DFT results

DD-RSH-CAM predicts that Ca2HgO2I2 (No. 12) has a calculated bandgap energy of 3.9 eV. DFT-LDA predicts that Ni3Co4Al (No. 123) has a calculated bandgap energy of 0.0 eV. r2SCAN meta-GGA gives Fe2Cr3O12 (P21/c) (remark: not the ground state) a calculated bandgap energy of 1.2 eV. HSE06+D3(BJ) predicts that Ta3ReS6Se2 (No. 44) ((010) plane strained biaxially by +3%, remaining dimensions unchanged) has a calculated bandgap energy of 0.0 eV. HSE06 hybrid DFT predicts that Sr2NiI (No. 11) (lattice fixed to that of Sr2PtI) has a calculated bandgap energy of 0.0 eV. HSE06 hybrid DFT predicts that Cs2LiInCl6 (No. 225) has a calculated bandgap energy of 4.3 eV. HSE06 hybrid DFT predicts that famatinite-type In0.75Ga0.25As (No. 121) (-3% uniaxial deformation along [001]) has a calculated bandgap energy of 0.5 eV. In experiments on unstrained In0.75Ga0.25As (alloy, F-43m), the band gap is 0.57 eV (12 K, band-to-band photoluminescence peak). ωB97X predicts that C4H12F4O2Se2Sn2 (No. 2) has a calculated bandgap energy of 9.3 eV. r2SCAN+D3(BJ) predicts that VSe2 (P63mc) (on the lattice of TaSe2) has a calculated bandgap energy of 0.0 eV. HSE06+D3(BJ) predicts that Hf2PtTe6 (No. 148) has a calculated bandgap energy of 0.3 eV. HSE06 hybrid DFT gives KNbO3 (P4mm) a calculated bandgap energy of 3.0 eV. HSE06 hybrid DFT gives ordered In0.6Al0.2Ga0.2P0.4As0.6 (No. 6) a calculated bandgap energy of 1.0 eV. GW (G₀W₀@r2SCAN) predicts that rock-salt potassium bromide (No. 225) (+3% [111] uniaxial strain, lateral dimensions fixed) has a calculated bandgap energy of 7.3 eV. In experiments on unstrained KBr (Fm-3m), the band gap is 7.4 eV. HISS gives Zr2W2N3 (No. 12) (-1.6% uniaxial deformation along [100]) a calculated bandgap energy of 0.0 eV. HSE06 hybrid DFT predicts that Nb4WCr3N4 (No. 38) has a calculated bandgap energy of 0.0 eV. BLYP predicts that Al6PAs5 (No. 146) has a calculated bandgap energy of 2.0 eV. rev-vdW-DF2 predicts that TaRh2Al5 (No. 139) (pressurized to 6 GPa) has a calculated bandgap energy of 0.0 eV. PBE0 gives bismuth telluride (Bi2Te3) (No. 164) (+1% (0001) biaxial strain) a calculated bandgap energy of 1.6 eV. In experiments on unstrained Bi2Te3 (tellurobismuthite, R-3m), the band gap is 0.15 eV. HSE06+D3(BJ) predicts that CN2OSe2 (No. 19) has a calculated bandgap energy of 1.9 eV. GGA-PBEsol gives Al2BN2As (No. 156) (lattice fixed to that of Al2BN2P) a calculated bandgap energy of 0.0 eV. GGA-PBEsol gives a sheet of SnSe a calculated bandgap energy of 0.7 eV. r2SCAN+D3(BJ) gives TiSn2S3Se3 (No. 146) (-1% uniaxial deformation along [11-20]) a calculated bandgap energy of 0.2 eV. HSE06 hybrid DFT gives ordered MgS0.125Se0.875 (No. 156) a calculated bandgap energy of 3.7 eV. HSE06 hybrid DFT gives silver selenide (Ag2Se) (No. 63) a calculated bandgap energy of 1.3 eV. Measurements on Ag2Se (P212121) find a band gap of 0.2 eV (polycrystal).